formula; symmetry; case; functional; average volume per atom [Å³ per atom]; experimental value
scheelite-type BaWO₄; I4₁/a; -; DFT (r2SCAN); 16.8; -
AuGa₄; Im3̄m; -; DFT (r2SCAN); 21.6; -
WOI₃; Immm; -; DFT (r2SCAN); 32.1; -
SrNi2; P4/nmm; -; DFT (PBE); 20.9; -
Sr₃Ni₇Si₄; P6₃/mmc; -; r²SCAN+rVV10; 17.0; -
Tl2U2O7; C2/m; -; DFT (r2SCAN); 18.2; -
Rb₂SiH₆; Fm3̄m; -; r²SCAN+rVV10; 14.4; -
NaBaAu2Sb2; P-3m1; -; r²SCAN+rVV10; 27.3; -
PbSi₂O₆; C2; -; DFT (r2SCAN); 14.2; -
YNb4TcOs4; P4/mmm; -; DFT (PBEsol); 16.6; -
SrAu4Zn2; I4/mmm; -; r²SCAN+rVV10; 18.7; -
PdCuZn2; Fm-3m; -; DFT (r2SCAN); 13.3; -
LuGaAlSi₂; P3m1; -; DFT (r2SCAN); 19.3; -
PbHfO₃; Pna2₁; -; DFT (r2SCAN); 14.1; PbHfO3 (Pbam): volume 13.97 Å³/atom (diffraction)
NbC; P63/mmc; -; DFT (r2SCAN); 11.2; NbC (Fm-3m): volume 11.16 Å³/atom (diffraction)
KNa(N3)2; Cmme; -; DFT (r2SCAN); 14.4; -
La₂Ni₂I; C2/m; -; DFT (r2SCAN); 26.5; -
CsInSi₂S₆; I4/mcm; -; r²SCAN+rVV10; 31.4; -
Li₃TbBi₂; P3̄m1; -; DFT (r2SCAN); 22.7; volume 22.48 Å³/atom (200 K, diffraction)
NaAu₄Al₄; I422; -; DFT (r2SCAN); 20.4; -
Mg2Ti4C3O3; Pmma; -; DFT (r2SCAN); 9.9; -
Na₈OF₃; R3̄m; -; r²SCAN+rVV10; 19.8; -
CsIn₃SnAs₂; Imm2; spin-unpolarized; DFT (r2SCAN); 33.9; -
Th3Ge2; P4/mbm; -; DFT (r2SCAN); 26.6; volume 26.51 Å³/atom (diffraction)